Simulation summary

| Crystal | Symmetry | System | Theory | Remark | Result | experimental value |
|---|---|---|---|---|---|---|
| La2CdZnAs2O2 | P-4m2, No. 115 | neutral point defect F_i, 32-atom simulation cell, with respect to the elemental phases | r²SCAN | doubtful: the cell, or its vacuum, may be too small for this result | formation energy -2.35 eV | - |
| 4H-SnS2 | P63mc | - | HSE | - | calculated largest energy gap near the Fermi level 1.795 eV; calculated E_LUMO − E_HOMO 1.795 eV | band gap = 2.22 eV (4-layer polytype, optical absorption) |
| Heusler HfAu2In | - | point defect Zn_In, 1-in-8 replacement | rev-vdW-DF2 | doubtful: it includes the strain energy of another functional's geometry | energy of substitution -0.42 eV | - |
| Al6P2As3Sb | Pmm2, No. 25 | - | HSE | - | calculated largest energy gap near the Fermi level 1.530 eV; calculated E_LUMO − E_HOMO 1.530 eV | - |